Calculated properties

AlTaO4 (F-43m); DFT-r2SCAN; V/N: 23.6 A^3/atom; vs lab value: AlTaO4 (C2/m): volume 11.73 Å³/atom (diffraction)
AlBr<sub>2</sub> (C2/m), cell parameters taken from GaBr<sub>2</sub>; GLLB-SC; computed band gap: 4.78 eV
Zn<sub>5</sub>S<sub>2</sub>Te<sub>3</sub> (I-4m2); TASK; computed band gap: 2.54 eV
AuCu4In3 (Pmm2); r2SCAN+SOC (remark: doubtful: it includes the strain energy of another functional's geometry); formation energy from the elements: 0.05 eV atom⁻¹